Simulation summary

Formula; Space group; Case; measured; Method; Result
V2Zr4HfN7; Cm; +2% biaxial strain in the (001) plane; -; GGA-PBEsol; "lattice parameter a 10.58 angstrom; lattice parameter b 3.191 angstrom; unit-cell parameter c 9.314 angstrom; calculated density 7.904 g cm⁻³; average distance from each atom to its closest neighbor 2.150 angstrom; shortest center-to-vertex distance in the Hf coordination polyhedron 2.150 angstrom"
shandite Sn2Co3S2; -; +1% biaxial strain in the (0001) plane; "unstrained Sn2Co3S2 (R-3m): a = 5.37, c = 13.193 Å (295 K, powder neutron diffraction); unstrained Sn2Co3S2 (rhombohedral, R-3m): density = 7.23 g/cm³ (calculated from lattice parameters)"; GGA-PBE; "lattice parameter a 5.442 angstrom; unit-cell parameter c 13.09 angstrom; calculated density 7.098 g cm⁻³; average distance from each atom to its closest neighbor 2.320 angstrom; shortest center-to-vertex distance in the Sn coordination polyhedron 2.688 angstrom; longest Sn–neighbour distance in the first coordination sphere 2.872 angstrom"
CdK4AsP; R3m; -; -; r²SCAN; "lattice parameter a 5.736 angstrom; unit-cell parameter c 27.46 angstrom; calculated density 2.386 g cm⁻³; average distance from each atom to its closest neighbor 2.947 angstrom"
FeGeSi; Ima2; no spin; -; GGA-PBEsol; "lattice parameter a 4.920 angstrom; lattice parameter b 5.585 angstrom; unit-cell parameter c 5.575 angstrom; calculated density 6.788 g cm⁻³; average distance from each atom to its closest neighbor 2.413 angstrom"
half-Heusler PtTiGe; F-43m; -0.5% biaxial strain in the (111) plane; unstrained PtTiGe (F-43m): a = 5.935 Å (powder, diffraction); GGA-PBEsol; "lattice parameter a 5.908 angstrom; calculated density 10.17 g cm⁻³; average distance from each atom to its closest neighbor 2.556 angstrom; shortest center-to-vertex distance in the Pt coordination polyhedron 2.555 angstrom; longest Pt–neighbour distance in the first coordination sphere 2.567 angstrom; ε_zz (z normal to the (111) plane) 0.398 %"
BiSbSeTe2; R3m; -; -; PBE+D3(BJ); "lattice parameter a 4.243 angstrom; unit-cell parameter c 29.39 angstrom; calculated density 7.229 g cm⁻³; average distance from each atom to its closest neighbor 3.017 angstrom; shortest center-to-vertex distance in the Bi coordination polyhedron 3.044 angstrom; longest Bi–neighbour distance in the first coordination sphere 3.067 angstrom"
lead zirconate; Pm-3m; -; a = 4.15 Å (cubic, 573 K), density = 7.9826 g/cm³ (cubic perovskite, 520 K, X-ray density from lattice constant); DFT-LDA; "lattice parameter a 4.108 angstrom; calculated density 8.299 g cm⁻³; average distance from each atom to its closest neighbor 2.224 angstrom"
ferroelectric lithium tantalate; -; -; a = 5.143 Å (298 K), density = 7450 kg/m³ (single crystal, trigonal 3m); GGA-PBEsol; "lattice parameter a 5.139 angstrom; unit-cell parameter c 13.77 angstrom; calculated density 7.463 g cm⁻³; average distance from each atom to its closest neighbor 1.944 angstrom; shortest Ta nearest-neighbor distance 1.922 angstrom"
TaTiO4; Cmmm; -0.5% biaxial strain in the (100) plane; -; GGA-PBEsol; "lattice parameter a 6.630 angstrom; lattice parameter b 6.714 angstrom; unit-cell parameter c 2.969 angstrom; calculated density 7.359 g cm⁻³; average distance from each atom to its closest neighbor 1.990 angstrom; shortest center-to-vertex distance in the Ti coordination polyhedron 1.986 angstrom"
HZO; Pmmn; +0.5% uniaxial strain along [100]; -; GGA-PBE; "lattice parameter a 3.623 angstrom; lattice parameter b 3.595 angstrom; unit-cell parameter c 10.51 angstrom; calculated density 8.100 g cm⁻³; average distance from each atom to its closest neighbor 2.071 angstrom; shortest center-to-vertex distance in the Hf coordination polyhedron 2.064 angstrom"
TlSr2AsI2; P-6m2; +0.75% biaxial strain in the (0001) plane; -; GGA-PBE; "lattice parameter a 4.601 angstrom; unit-cell parameter c 12.92 angstrom; calculated density 4.968 g cm⁻³; average distance from each atom to its closest neighbor 3.354 angstrom; shortest center-to-vertex distance in the Sr coordination polyhedron 3.162 angstrom; longest Sr–neighbour distance in the first coordination sphere 3.575 angstrom"
Co5Ba2Si4; Cmce; -; -; GGA-PBE; "lattice parameter a 10.20 angstrom; lattice parameter b 13.14 angstrom; unit-cell parameter c 5.498 angstrom"
InAlGa2Sb4; Pmm2; +3% uniaxial strain along [010]; -; GGA-PBE; "lattice parameter a 4.473 angstrom; lattice parameter b 18.62 angstrom; unit-cell parameter c 6.183 angstrom; calculated density 4.956 g cm⁻³; average distance from each atom to its closest neighbor 2.733 angstrom; shortest center-to-vertex distance in the Ga coordination polyhedron 2.699 angstrom"
TiHfSr2O6; Pmm2; -; -; GGA-PBEsol; "lattice parameter a 4.011 angstrom; lattice parameter b 7.932 angstrom; unit-cell parameter c 4.058 angstrom; calculated density 6.400 g cm⁻³; average distance from each atom to its closest neighbor 2.087 angstrom; shortest center-to-vertex distance in the Ti coordination polyhedron 1.838 angstrom"
CoFeO4; -; nanosheet; -; GGA-PBEsol; "lattice parameter a 2.780 angstrom; lattice parameter b 4.808 angstrom; average distance from each atom to its closest neighbor 1.856 angstrom; thickness between the outermost atoms 1.916 angstrom; longest O–neighbour distance in the first coordination sphere 1.869 angstrom"
LaTeCl; P4/nmm; -1.2% uniaxial strain along [110]; unstrained LaTeCl (P4/nmm): a = 4.517, c = 8.274 Å (X-ray diffraction); r²SCAN; "lattice parameter a 4.534 angstrom; unit-cell parameter c 8.343 angstrom; calculated density 5.848 g cm⁻³; average distance from each atom to its closest neighbor 3.124 angstrom; shortest center-to-vertex distance in the Cl coordination polyhedron 3.029 angstrom; longest Cl–neighbour distance in the first coordination sphere 3.228 angstrom"
MoTi3ZrN5; R3m; -1.6% biaxial strain in the (0001) plane; -; GGA-PBEsol; "lattice parameter a 2.974 angstrom; unit-cell parameter c 38.04 angstrom; calculated density 6.851 g cm⁻³; average distance from each atom to its closest neighbor 2.115 angstrom; shortest center-to-vertex distance in the Zr coordination polyhedron 2.217 angstrom; longest Zr–neighbour distance in the first coordination sphere 2.239 angstrom"
Ti2NbHfO8; Cm; -0.8% biaxial strain in the (100) plane; -; GGA-PBEsol; "lattice parameter a 12.52 angstrom; lattice parameter b 3.871 angstrom; unit-cell parameter c 6.621 angstrom; calculated density 5.351 g cm⁻³; average distance from each atom to its closest neighbor 1.902 angstrom; shortest center-to-vertex distance in the Hf coordination polyhedron 1.971 angstrom"
Mo4CoNi; R-3m; at 1.5 GPa; -; GGA-PBE; "lattice parameter a 4.345 angstrom; unit-cell parameter c 16.99 angstrom; calculated density 8.993 g cm⁻³; average distance from each atom to its closest neighbor 2.332 angstrom; shortest center-to-vertex distance in the Mo coordination polyhedron 2.306 angstrom; longest Mo–neighbour distance in the first coordination sphere 2.720 angstrom"
B20 manganese monosilicide; P213; -; a = 4.548 Å (B20 (FeSi type)), density = 5.98 g/cm³ (cubic); GGA-PBE; "lattice parameter a 4.528 angstrom; calculated density 5.938 g cm⁻³; average distance from each atom to its closest neighbor 2.287 angstrom; shortest center-to-vertex distance in the Mn coordination polyhedron 2.287 angstrom; longest Mn–neighbour distance in the first coordination sphere 2.777 angstrom"
In3GaP4; P-43m; -; -; GGA-PBEsol; "lattice parameter a 5.766 angstrom; calculated density 4.660 g cm⁻³; average distance from each atom to its closest neighbor 2.443 angstrom"
AgCuPdSn; R3m; at 12 GPa; -; r²SCAN; "lattice parameter a 4.396 angstrom; unit-cell parameter c 21.60 angstrom; calculated density 10.93 g cm⁻³; average distance from each atom to its closest neighbor 2.603 angstrom; shortest center-to-vertex distance in the Ag coordination polyhedron 2.546 angstrom; longest Ag–neighbour distance in the first coordination sphere 3.297 angstrom"
Ta2LiKO6; R3; -; -; GGA-PBEsol; "lattice parameter a 5.542 angstrom; unit-cell parameter c 13.89 angstrom; calculated density 6.795 g cm⁻³; average distance from each atom to its closest neighbor 2.018 angstrom; shortest center-to-vertex distance in the Ta coordination polyhedron 1.919 angstrom; longest Ta–neighbour distance in the first coordination sphere 2.071 angstrom"
ZrHf2O6; P-3m1; at 2.5 GPa; -; GGA-PBEsol; "lattice parameter a 3.560 angstrom; unit-cell parameter c 8.721 angstrom; calculated density 9.441 g cm⁻³; average distance from each atom to its closest neighbor 2.176 angstrom; shortest center-to-vertex distance in the Zr coordination polyhedron 2.183 angstrom; longest Zr–neighbour distance in the first coordination sphere 2.191 angstrom"